Calculated properties

| Formula | Symmetry | System | Functional | Result | expt. |
|---|---|---|---|---|---|
| I1 Te1 Y1 | - | two-dimensional (2D) nanosheet | PW91 | computed energy gap 2.1 eV | - |
| Cr2 F5 | No. 15 | under uniaxial strain of -1.5% in the [010] direction | GGA-PBE | largest atomic spin magnetic moment 3.611 Bohr magnetons; total energy per atom referenced to zero strain 1.710 meV atom⁻¹; σ$_{uniaxial}$ (tensile > 0) -1.980 GPa | Cr2 F5 (C2/c): ordered moment 3.59 μB (for Cr, the larger of two sites', assigned to Cr²⁺, at 2 K, by neutron diffraction, on a powder) |
| Mo1 O6 W1 | No. 103 | (001) plane strained biaxially by -2.4%, remaining dimensions unchanged | HSE06@PBE | computed minimum direct band gap 2.615 eV | - |
| Ba1 O6 Sr1 Ti2 | No. 123 | under uniaxial strain of +1% in the [001] direction | PW91 | computed energy gap 1.7 eV | Ba0.5Sr0.5TiO3 (alloy, Pm-3m): optical gap 3.96 eV (film) |
| Fe1 Mn1 Pd2 | No. 47 | - | GGA-PBEsol | enthalpy of formation -0.1 eV atom⁻¹ | - |
| Co2 Cu1 Ni1 | No. 160 | under biaxial strain of +0.8% in the (10-10) plane | GGA-PBEsol | strain along the (10-10) plane normal -0.591 % | - |
| As1 In3 P1 Sb1 | No. 44 | - | r²SCAN+D3(BJ) | volume per atom 29 Å^3/atom | - |
| Hf1 Mg4 O8 Ti1 | No. 17 | - | HSE06 | computed energy gap 5.3 eV | - |